DFT results

* Pb$_2$HgSeTe$_2$ in Imm2: r²SCAN+SOC volume 30.8 Å³ per atom
* C$_6$H$_5$NO$_2$ in P$\bar{1}$, P = 1 GPa: HSE06+D3 (remark: doubtful: two programs disagree under rVV10) volume 9.0 Å³ per atom [experiment: C6H5NO2 (P-1) at ambient pressure: volume 9.91 Å³/atom (295 K, diffraction)]
* Nb$_8$Mo intermetallic in I4/mmm: GFN1-xTB (tight binding) volume 18.7 Å³ per atom
* Ag$_2$Cd$_2$InGa intermetallic in Pm, +3.6% (001) biaxial strain: DFT (r2SCAN) density of states within about 0.2 eV of the Fermi level 0.330 states/eV per atom, energy relative to the unstrained cell 12.46 meV/atom, mean in-plane stress, positive in tension 2.458 GPa
* InB$_3$N$_4$ in Cm: sX-LDA calculated smallest direct gap 1.019 eV
* Ba$_2$Zn$_2$Pb intermetallic in C2/c: DFT (r2SCAN) volume 31.8 Å³ per atom
* Ni$_5$Si$_3$ (nickel silicide) in Cmmm: DFT (r2SCAN) volume 10.7 Å³ per atom
* Si2Ge3 in R3m, at 6 GPa: hybrid DFT (HSE06) calculated smallest direct gap 1.732 eV
* TiAgAl$_3$ intermetallic in P3m1, P = 20 GPa: DFT (r2SCAN) change in volume -14.12 %
* RuNb$_3$C$_2$N$_2$ in P3m1: GAM volume 11.0 Å³ per atom
* SrAuSeF in P4/nmm: LC-ωPBE calculated band gap 6.15 eV
* Fe$_2$ZnAl intermetallic in I4/mmm, non-spin-polarized: hybrid DFT (HSE06) density of states within about 0.4 eV of the Fermi level 0.536 states/eV per atom
* MnS2 in P-3m1: r²SCAN+rVV10 net moment 1.00 μB per atom
* SrMgBi$_4$O$_8$ (strontium magnesium bismuth oxide) in Cm: r²SCAN+D3(BJ) (remark: doubtful) hole mass (harmonic mean over directions) 1.594 m_e
* LiGaMn2O6 in R3, spins ferromagnetic: WC mean electron mass 1.28 electron masses
* Pd$_3$Ni$_3$GeSi$_5$ in P4mm, -3.6% axial strain in the [110] direction: hybrid DFT (HSE06) density of states within about 0.4 eV of the Fermi level 0.232 states/eV per atom, energy relative to the unstrained cell 14.05 meV/atom, uniaxial stress, positive in tension -9.415 GPa